CaMg2NSb (space group P4/mmm)
functional: r2SCAN+D3(BJ)
volume: 18 Å3/atom

monoclinic S2 Sc6 Se2 Te5 (space group C2/m)
functional: r2SCAN+D3(BJ)
volume: 27 Å3/atom

hexagonal Ag1 Pt1 Zn6 (space group P6̄m2)
functional: MS0
volume: 14 Å3/atom

monoclinic Br1 Cd1 S2 Sb1 (space group C2/m)
functional: GGA-PBEsol
volume: 24 Å3/atom
experimental value: volume 24.56 Å³/atom (293 K, diffraction)

orthorhombic Au2 Cu2 Sc1 Sn1 (space group Imm2)
functional: HSE
volume: 17 Å3/atom

tetragonal Ag1 Co1 Zr4 (space group P4/mmm)
functional: r2SCAN+rVV10
volume: 20 Å3/atom

trigonal Cu2 Sb2 Th1 (space group P3̄m1)
functional: r2SCAN+D3(BJ)-ATM+SOC
volume: 23 Å3/atom

orthorhombic Hf1 N1 Zr1 (space group Pmn2₁)
functional: MACE-MPA-0 (machine-learned potential)
volume: 16 Å3/atom

CoGa2Se4 (space group I-42m), +1.5% biaxial strain in the (001) plane
functional: GGA-PBEsol
volume: 23 Å3/atom

orthorhombic Al2 As3 Ga1 (space group C222)
functional: GGA-PBEsol
volume: 23 Å3/atom

SrZn2F6 (space group C2/m)
functional: GGA-PBEsol
volume: 15 Å3/atom

rhombohedral Mo6 Nb1 (space group R3̄m)
functional: GAM
volume: 16 Å3/atom

trigonal F6 Na2 Pd1 (space group P3̄m1), at 5 GPa
functional: LDA
volume: 10 Å3/atom

zinc-blende CdTe (space group F4̄3m), +3% uniaxial strain along [001]
functional: Stillinger-Weber (force field)
volume: 35 Å3/atom
experimental value: unstrained CdTe (F-43m): volume 34.01 Å³/atom (diffraction)

Sc2AlGa (space group Fm-3m)
functional: MS0
volume: 19 Å3/atom

orthorhombic Al3 Ti1 (space group Pmmm)
functional: GGA-PBEsol
volume: 16 Å3/atom

tetragonal Ba1 N1 Ni2 Si2 (space group I4/mmm)
functional: GGA-PBEsol
volume: 15 Å3/atom

cubic Ir7 Mo1 (space group Fm3̄m)
functional: r²SCAN
volume: 14 Å3/atom

triclinic As1 F1 O1 (space group P1̄)
functional: HSE06+D3
volume: 16 Å3/atom

Pd3Ag3Sn2 (space group P-6m2)
functional: HSE
volume: 17 Å3/atom

Hf3ZrGe4Sb4 (space group I4mm)
functional: PET-OMAD-S (machine-learned potential)
volume: 20 Å3/atom

cubic Au1 P1 Sr2 (space group Fm3̄m)
functional: GGA-PBEsol
volume: 26 Å3/atom

cubic Ag1 Pd2 Zn1 (space group Fm3̄m), at 16 GPa
functional: CHGNet 0.3.0 (machine-learned potential)
volume: 14 Å3/atom

orthorhombic Cu1 Sr1 (space group Cmcm)
functional: BEEF-vdW
volume: 29 Å3/atom